DFT results

According to optB88-vdW, a (001) film of Mg2Ag (about 10 Å thick, with Li for the outermost Mg) (remark: doubtful) has a density of states within about 0.2 eV of the Fermi level of 0.352 states/eV per atom.
At the HSE06@PBE level, a C dopant on a N site (site 1 of 2) in β-NaFeO2-type magnesium silicon nitride (1 in 16) shows a calculated widest gap near the Fermi level of 3.391 eV, a calculated gap between filled and empty levels of 1.586 eV, a net spin moment of the cell of 1 μB and a largest spin moment on one atom of 0.194 μB. In experiments on undoped MgSiN2 (wurtzite-type superstructure, orthorhombic, Pna21), the band gap is 5.6 eV (powder, X-ray absorption and emission spectroscopy).
At the PBE0@PBE level, CuPt-ordered In0.5Al0.5P [#160] shows a calculated band gap of 2.70 eV. In experiments on In0.5Al0.5P (zincblende random alloy, F-43m), the smallest direct gap is 2.6 eV (film, low-temperature optical absorption).
At the PBE+D3(BJ) level, the (110) surface of rock-salt LuS [Fm-3m] (9.4 Å film) shows a work function of 3.26 eV.
At the r2SCAN meta-GGA level, the (001) surface of orthorhombic Cs2Se (cesium selenide) [#62] (21.4 Å film) shows a surface energy of 0.19 J/m².
According to r2SCAN meta-GGA, AlB2-type niobium diboride(10-11) surface (12.5 Å film) has a calculated band gap of 0.00 eV. In the lab, bulk NbB2 (AlB2 type, P6/mmm) shows a band gap of 0 eV (a metal, no gap).
According to DFT (PBE), Mg substituting for Na in NaLiTa2O6 [R3] (1 in 4) (remark: doubtful) has a substitution energy of 0.14 eV.
According to DFT (PBEsol), face-centered cubic gold(111) surface (7.1 Å film) has a density of states within about 0.2 eV of the Fermi level of 0.319 states/eV per atom.
According to DFT (PBEsol), a neutral vacant O site (next to 2 Ti) in orthorhombic Pb3ZrTi2O9 [#35] (30-atom cell) (remark: doubtful: it relaxed to a cell whose proportions differ from the given one's by over 8%) has a calculated widest gap near the Fermi level of 1.240 eV and a calculated gap between filled and empty levels of 0.506 eV.
According to DFT (PBEsol), rhombohedral TiNiSi4(11-20) surface [#166] (5.5 Å film) has a mean distance to the nearest neighbour of 2.322 Å, a distance between the film's outermost nuclei of 3.767 Å and a shortest distance between two atoms of 2.253 Å.
At the EAM (force field) level, rhombohedral PtAgCu3(11-20) surface [#160] (8.2 Å film) shows a surface energy of 1.72 J/m².
At the AM05 level, a neutral vacant Hf site (next to 6 N) in cubic Hf4CN3 [#221] (32-atom cell, from the pure elements) (remark: doubtful: it includes the strain energy of another functional's geometry) shows a formation energy of 3.22 eV.